Simulation summary

With rev-vdW-DF2, we obtain for Ge2As2Te5 (P-3m1) (P-3m1 order with 0% unlike pairs) a formation energy from the elements of -0.03 eV per atom.
With SevenNet-l3i5 (machine-learned potential), we obtain for Sr2ZrTiO6 (I4/m) a formation energy from the elements of -3.18 eV per atom.
With DFT (LDA), we obtain for Ge<sub>2</sub>NbO<sub>8</sub>Y (I-4, no. 82) a formation energy from the elements of -2.79 eV per atom.
Calculations on CO<sub>4</sub>Ti (P6<sub>3</sub>mc, no. 186) with SCAN (remark: doubtful: it includes the strain energy of another functional's geometry) yield a formation energy from the elements of -2.15 eV per atom.
With DFT (LDA), we obtain for CoPt2PdSi4 (Pm) (remark: doubtful: it includes the strain energy of another functional's geometry) a formation energy from the elements of -0.69 eV per atom.
Calculations on CGe<sub>4</sub>Si<sub>4</sub>Sn (R3m, no. 160) with DFT-PBEsol yield a formation energy from the elements of 0.40 eV per atom.
With DFT-PBE, we obtain for ClLaLuP (R3m, no. 160) (remark: doubtful: it includes the strain energy of another functional's geometry) a formation energy from the elements of -1.57 eV per atom.
Calculations on cubic double perovskite AgBr<sub>6</sub>Cs<sub>2</sub>In with PBE+D3(BJ) yield a formation energy from the elements of -1.52 eV per atom.
Calculations on HfMoN<sub>2</sub> (P-6m2, no. 187) with PET-OMat-S (machine-learned potential) yield a formation energy from the elements of -0.89 eV per atom.
With DFT-PBE, we obtain for CNTiW (R3m, no. 160) a formation energy from the elements of -0.69 eV per atom.
With MACE-MPA-0 (machine-learned potential), we obtain for S<sub>6</sub>SnSr<sub>2</sub>V (P-3m1, no. 164) a formation energy from the elements of -1.04 eV per atom.
With PET-OMat-S (machine-learned potential), we obtain for C<sub>5</sub>Si<sub>3</sub>Zr<sub>2</sub> (P3m1, no. 156) a formation energy from the elements of -0.07 eV per atom.
Calculations on MoS<sub>3</sub>SeSn (P3m1, no. 156) with DFT-PBEsol (remark: doubtful: it includes the strain energy of another functional's geometry) yield a formation energy from the elements of -0.44 eV per atom.
Calculations on C<sub>2</sub>CrNb (R-3m, no. 166) with DFT (LDA) (remark: doubtful: it includes the strain energy of another functional's geometry) yield a formation energy from the elements of -0.18 eV per atom.
With MACE-MPA-0 (machine-learned potential), we obtain for TiSiC2 (P3m1) a formation energy from the elements of -0.15 eV per atom.
Calculations on GaNi<sub>4</sub>V (P6<sub>3</sub>mc, no. 186) with DFT-PBE yield a formation energy from the elements of -0.10 eV per atom.
Calculations on As<sub>2</sub>In<sub>3</sub>P (P3m1, no. 156) with PBE+D3 yield a formation energy from the elements of -0.25 eV per atom.
Calculations on half-Heusler NiSbSc with DFT-PBEsol yield a formation energy from the elements of -0.95 eV per atom.
With MACE-MPA-0 (machine-learned potential), we obtain for Fe<sub>2</sub>MnNi (P2/m, no. 10) (remark: not the ground state) a formation energy from the elements of 0.05 eV per atom.
Calculations on In<sub>2</sub>O<sub>3</sub> (Pbcn, no. 60) with SevenNet-0 (machine-learned potential) yield a formation energy from the elements of -1.58 eV per atom. In the lab, In2O3 (Ia-3) shows a formation enthalpy of -925.8 kJ/mol, or -1.919 eV/atom (298 K, Kubaschewski thermochemical tables).
With SevenNet-l3i5 (machine-learned potential), we obtain for O<sub>2</sub>Zr (Pbcn, no. 60) a formation energy from the elements of -3.31 eV per atom. As measured, O2Zr (baddeleyite, P21/c) has a formation enthalpy of -1100.6 kJ/mol, or -3.8023 eV/atom.
Calculations on As<sub>2</sub>SeTe<sub>2</sub> (R3m, no. 160) with PET-OMAD-S+D3(BJ) (machine-learned potential) yield a formation energy from the elements of -0.05 eV per atom.
Calculations on SnGe2Si2 (R3m) with PET-OMat-S (machine-learned potential) yield a formation energy from the elements of 0.10 eV per atom.
With DFT (LDA), we obtain for θ-Al<sub>2</sub>Cu a formation energy from the elements of -0.19 eV per atom. In the lab, Al2Cu (I4/mcm) shows a formation enthalpy of -9.75 kcal/mol (298 K).
With vdW-DF-C09, we obtain for C<sub>3</sub>Si<sub>2</sub>Sn (P3m1, no. 156) (remark: doubtful: it includes the strain energy of another functional's geometry) a formation energy from the elements of 0.25 eV per atom.
Calculations on As<sub>2</sub>GeS<sub>2</sub>Te<sub>2</sub> (I-4m2, no. 119) with DFT-PBE yield a formation energy from the elements of 0.14 eV per atom.
With DFT-PBEsol, we obtain for tetragonal O<sub>2</sub>Re a formation energy from the elements of -1.42 eV per atom. In the lab, O2Re (phase not stated) shows a formation enthalpy of -423 kJ/mol (298 K).
Calculations on HgTe<sub>2</sub>Zn (P-4m2, no. 115) with PBE+D3(BJ) (remark: doubtful: it includes the strain energy of another functional's geometry) yield a formation energy from the elements of -0.21 eV per atom.
With PET-MAD-S 1.6 (machine-learned potential), we obtain for BGaN<sub>4</sub>Y<sub>2</sub> (Pm, no. 6) a formation energy from the elements of -1.17 eV per atom.
Calculations on HfV (P-6m2, no. 187) with PET-OMat-S (machine-learned potential) yield a formation energy from the elements of 0.38 eV per atom.
With SevenNet-l3i5 (machine-learned potential), we obtain for MgN<sub>2</sub>Ti (P6<sub>3</sub>/mmc, no. 194) a formation energy from the elements of -1.19 eV per atom.
Calculations on Cd<sub>5</sub>HgTe<sub>6</sub> (Cm, no. 8) with SCAN (remark: doubtful: it includes the strain energy of another functional's geometry) yield a formation energy from the elements of -0.42 eV per atom.